CsCaMnCl6 in C2, selenium-on-chlorine substitution (site 1 of 3), 1 of 18 replaced by r2SCAN meta-GGA => total magnetic moment per cell 11 μB, highest spin moment of any atom 4.175 μB
Pt5Au in P4/mmm, (110) surface, 3.9 Å film by r2SCAN meta-GGA => surface energy σ 1.92 J/m²
Co2NiCu2 (10-11) surface in R-3m, 8.5-Å-thick slab by r2SCAN meta-GGA => work function φ 4.50 eV
La3CoAl3Si2, slab model of the (10-10) surface, slab thickness of about 12 Å, surface indexed in the ordered cell by HSE06 hybrid DFT => work function φ 2.73 eV
Ni2CuAl4 in R-3m, (11-20) surface, 6.1 Å film by r2SCAN meta-GGA => mean density of states in a window of roughly ±0.2 eV centred on EF 0.419 states/eV per atom
scheelite-type scandium orthovanadate in I4_1/a by PBEsol+U => calculated largest gap near EF 2.645 eV, calculated HOMO-LUMO energy gap ΔEHL 2.645 eV [experiment: ScVO4 (I41/amd): optical gap = 3.49 eV (77 K, lowest band of the luminescence excitation spectrum)]
MnFe3Ni8 in Fmmm by HSE06 hybrid DFT => net magnetization 1.62 μ_B/atom
Ni7Sn8 in P2/m by r2SCAN meta-GGA => unit cell dimension a 5.177 Å, lattice parameter b 4.070 Å, cell parameter along the c axis 12.34 Å
Mg2NiCu in Fm-3m, (110) surface, 8.7 Å film by optPBE-vdW => work function φ 3.97 eV
GeBiSbTe4 in P2, neutral native antimony interstitial, 28-atom host supercell, chemical potentials taken from the elemental phases by HSE06 hybrid DFT (remark: doubtful: it includes the strain energy of another functional's geometry) => formation energy E_f 0.02 eV
KZrF5 (100) surface in Immm, 10.4-Å-thick slab by PET-MAD-S 1.6 (machine-learned potential) => surface energy σ 0.38 J/m²
ScInGaN3 in C2, neutral Sc-on-In antisite (site 1 of 2), 36-atom cell by HSE06 hybrid DFT => calculated largest gap near EF 3.118 eV, calculated HOMO-LUMO energy gap ΔEHL 3.118 eV
CaZn2Sb2 (10-11) surface in P-3m1, 13.6-Å-thick slab by r2SCAN meta-GGA => E_vac − E_CBM 3.42 eV
Ti2Pt3 in Fmmm by optPBE-vdW => calculated electronic band gap 0.00 eV
TiPd7 in C2/m, Au substituting for Pd (next to 12 Pd), 1 in 28 by r²SCAN+rVV10 => mean density of states in a window of roughly ±0.4 eV centred on EF 0.762 states/eV per atom
pašavaite (Pd3Pb2Te2), neutral boron in an interstitial position, 28-atom supercell by r2SCAN meta-GGA => mean density of states in a window of roughly ±0.4 eV centred on EF 0.319 states/eV per atom
A15 Mo3Sn in Pm-3n, sodium-on-tin substitution, 1 of 8 replaced by r2SCAN meta-GGA => mean density of states in a window of roughly ±0.4 eV centred on EF 0.538 states/eV per atom
YScPt2Ag2 in Pm by HSE12+SOC => mean density of states in a window of roughly ±0.4 eV centred on EF 0.372 states/eV per atom
TiPt2Ga in Pmmn, neutral Ga vacancy, 32-atom cell, from the pure elements by HSE06 hybrid DFT (remark: doubtful: it includes the strain energy of another functional's geometry) => formation energy E_f 1.47 eV
Bi2Pd in Fm-3m, Mg substituting for Bi, 1 in 16 by r²SCAN+SOC => mean density of states in a window of roughly ±0.4 eV centred on EF 0.420 states/eV per atom
Ni6BSn2 in Fm-3m, (111) surface, 13.0 Å film by HSE06 hybrid DFT => work function φ 4.80 eV
CuAl6 in R-3 by DFT (PBEsol) => volume 15.4 Å^3/atom
Ti6Ga2N in P4/mmm, neutral gallium-on-titanium antisite defect (14-fold site), 36-atom supercell by rev-vdW-DF2 => mean density of states in a window of roughly ±0.4 eV centred on EF 1.038 states/eV per atom
Sc3Rh2 (0001) surface in P-3m1, 16.6-Å-thick slab by HSE06 hybrid DFT => mean density of states in a window of roughly ±0.2 eV centred on EF 0.597 states/eV per atom
Sc3GaAl2N6 in P-3m1, neutral Al-on-Ga antisite, 48-atom cell, from the pure elements by N12 (remark: doubtful: it includes the strain energy of another functional's geometry) => formation energy E_f -1.98 eV
SrCaMgP2 in Cmc21 by PET-OMAD-S (machine-learned potential) => volume 24.2 Å^3/atom
Y2GaSi2 in P4/mbm, neutral gallium monovacancy, 30-atom host supercell, chemical potentials taken from the elemental phases by r²SCAN+SOC (remark: doubtful: it includes the strain energy of another functional's geometry) => formation energy E_f 1.02 eV
ordered Hf0.625Zr0.375N in P2/m by DFT (PBEsol) => mean density of states in a window of roughly ±0.4 eV centred on EF 0.285 states/eV per atom
Hf2PtAl2 in P4/mbm by HSE06 hybrid DFT => mean density of states in a window of roughly ±0.4 eV centred on EF 0.253 states/eV per atom
NiGaSn in F-43m, germanium-on-gallium substitution, 1 of 8 replaced by DFT-LDA (remark: doubtful: it includes the strain energy of another functional's geometry) => energy of substitution 0.39 eV
PdAuBi4 (010) surface in P2_1/c, 10.2-Å-thick slab by HSE06 hybrid DFT => mean density of states in a window of roughly ±0.2 eV centred on EF 0.350 states/eV per atom
HfPdZn2 (110) surface in F-43m, 8.9-Å-thick slab by r²SCAN+rVV10 => mean density of states in a window of roughly ±0.2 eV centred on EF 0.604 states/eV per atom